Compound; Symmetry; System; Functional; Remark; Result; observed
AlPtNb6; Pm-3; neutral Nb vacancy, 32 atoms/cell; DFT-PBEsol; -; DOS within ~0.4 eV of E_F 1.042 states/eV per atom; -
CrIr4; I4/m; -; DFT-HSE06; doubtful: it includes the strain energy of another functional's geometry; heat of formation 0.13 eV/atom; -
Nb2MoCN2; P3m1; neutral N-on-C antisite, 24-atom cell, from the pure elements; r²SCAN+rVV10; -; formation enthalpy -1.24 eV; -
In4Mg4Ba5; C2/m; -; PET-OMAD-S (machine-learned potential); -; K_0 23 GPa; -
GaIn2Sc3N6; P-3m1; neutral interstitial O atom, relative to the pure elements, supercell of 36 atoms; MACE-MPA-0 (machine-learned potential); -; formation enthalpy 0.04 eV; -
CuBO2; I-42d; -; TASK; -; computed VBM–CBM gap 1.54 eV; -
CaGa2Al; Pnma; (001) surface, 16.7 Å film; DFT-PBEsol; -; E_surf 0.95 J/m2; -
InAlCdO4; Imma; -; sX-LDA; doubtful: it includes the strain energy of another functional's geometry; mixing energy relative to CdIn2O4 and CdAl2O4 in the Fd-3m structure 41.55 meV/atom; -
Au2RhSc; I4/mmm; Hf substitutional on Sc, on 1 of 9 sublattice sites; SOGGA; -; DOS within ~0.4 eV of E_F 0.444 states/eV per atom; -
Pd2Ba3Ge4 (110); C2/m; 15.9 Å thick film; HSE12s; doubtful: it includes the strain energy of another functional's geometry; E_surf 0.70 J/m2; -
Ag4Au; I4/mmm; -; EAM (force field); -; K_0 110 GPa; -
zeta-Ti4N3 (11-20); -; 4.5 Å thick film; DFT-r2SCAN; -; electron work function 3.13 eV; -
CoFeTaTi (110); F-43m; 6.3 Å thick film; DFT-r2SCAN; doubtful; electron work function 4.39 eV; -
Pd4Ag5; I4/mmm; (001) surface, 6.0 Å film; SOGGA; doubtful; DOS within ~0.2 eV of E_F 0.661 states/eV per atom; -
NbZrSb; Pnma; neutral Zr vacancy, relative to the pure elements, supercell of 24 atoms; DFT-PBEsol; -; formation enthalpy 2.40 eV; -
AuCoSr2N; P4/mmm; neutral Co-on-Au antisite defect, 30 atoms/cell; DFT-r2SCAN; doubtful; "spin polarisation of the electronic states near the Fermi level -29.10 %; net spin magnetization integrated over the cell 3.456 μ_B; highest spin moment of any atom 1.948 μ_B"; -
SrMg3Cu; P21/m; -; v2-sregTM; -; DOS within ~0.4 eV of E_F 0.545 states/eV per atom; -
Zn3Sr4F14; P-62m; O substitutional on F (site 4 of 4), on 1 of 28 sublattice sites; DFT-r2SCAN; -; "a 6.746 Å; unit cell dimension c 7.118 Å; average of the 3 shortest interatomic distances from the doping site 1.910 Å; relative change in mean atomic volume -0.482 %"; -
Ga7P2AsSb4; R3m; neutral P self-interstitial, relative to the pure elements, supercell of 42 atoms; BEEF-vdW; doubtful: it includes the strain energy of another functional's geometry; formation enthalpy 2.16 eV; -
Pt2S2SeTe; Cm; -; DFT-r2SCAN; -; DOS within ~0.4 eV of E_F 0.186 states/eV per atom; -
ZrMgLi2Se4; P2/m; -; TM; -; volume per atom 20.0 Å³/atom; -
VSb3Se8; R-3m; -; v2-sregTM; -; "DOS within ~0.4 eV of E_F 0.336 states/eV per atom; spin polarisation of the electronic states near the Fermi level 13.13 %; highest spin moment of any atom 1.566 μ_B"; -
Ti4C2SSe (11-20); P-6m2; 8.0 Å thick film; DFT (LDA); doubtful: it includes the strain energy of another functional's geometry; E_surf 2.53 J/m2; -
trigonal K2SiH6 (11-20); -; 5.3 Å thick film; HISS; -; computed lowest direct band-gap energy E_dir 2.866 eV; -
Pt4Hf2Se8TeS3; P1; -; r²SCAN+D3(BJ); doubtful: it includes the strain energy of another functional's geometry; mixing energy relative to HfPt2Se4Te2 and HfPt2Se4S2 in the Cm structure 34.48 meV/atom; -
MoMgO4; Cmcm; N substitutional on O (3-fold site), on 1 of 24 sublattice sites; DSH; -; "computed largest energy gap near the Fermi level 4.551 eV; computed E_LUMO − E_HOMO 4.551 eV; net spin magnetization integrated over the cell 1 μ_B; highest spin moment of any atom 0.684 μ_B"; MoMgO4 (C2/m): optical gap 4.97 eV (the energy at which the edge's Urbach tails converge, from 100 to 500 K, by optical absorption, on a single crystal)
Mg3BN3; P63/mmc; -; PBE0; -; "computed largest energy gap near the Fermi level 3.305 eV; computed E_LUMO − E_HOMO 3.305 eV"; -
wurtzite MgTe; P63mc; Br substituting for Te, 1 in 18; r²SCAN50; doubtful: the k-mesh, or the interpolation on it, may be too coarse; "computed largest energy gap near the Fermi level 3.431 eV; net spin magnetization integrated over the cell 1 μ_B; highest spin moment of any atom 0.024 μ_B"; undoped MgTe (β, wurtzite, P63mc): band gap 3.49 eV (direct)
Sc4AgCu; P4/mmm; (110) surface, 6.9 Å film; DFT-r2SCAN; -; "average nearest-neighbour interatomic distance 2.766 Å; film thickness (nucleus to nucleus) 4.520 Å; minimum atomic pair distance r_min 2.677 Å"; -
Rb2Cs2OBr2; I4/mmm; Cl substitutional on O, on 1 of 5 sublattice sites; DFT-PBEsol; -; substitutional energy 0.04 eV; -
Al2PtSr; R-3m; -; DFT-HSE06; doubtful: it includes the strain energy of another functional's geometry; heat of formation -0.81 eV/atom; -
CaGaI3; C2/m; (110) surface, 19.4 Å film; TASK; -; computed VBM–CBM gap 4.32 eV; -